At the HSE06+D3 level, ordered MgSe0.2S0.8 (C2/m) shows an atomic volume of 17.2 Å3/atom.

According to HSEsol, In4SnS4 (Pa-3) has a magnetic moment of 0.00 μB per atom.

At the r2SCAN+rVV10 level, Cd2Be5Te7 (I-4m2) shows an atomic volume of 25.6 Å3/atom.

According to r2SCAN+rVV10, α-lead dioxide has an atomic volume of 13.5 Å3/atom. Experiment gives it a volume of 13.49 Å³/atom (diffraction).